monoclinic AgBrH3N [P21/m] by HSE06 -> a 4.413 Å, lattice parameter b 6.305 Å, cell parameter along the c axis 6.869 Å, theoretical density 3.600 g/cm^3, mean NN distance 1.458 Å, β angle of the conventional unit cell 98.63 ° [measured: a = 4.193, b = 5.873, c = 6.757 Å (100 K, X-ray diffraction, on the paper's own axes)]
tetragonal BaCoGa6 [P4/mmm], Cu-on-Co substitution, substituted fraction x = 1/4 by r2SCAN -> a 4.343 Å, cell parameter along the c axis 8.163 Å, average of the 8 shortest interatomic distances from the doping site 2.621 Å, relative change in volume per atom 0.882 %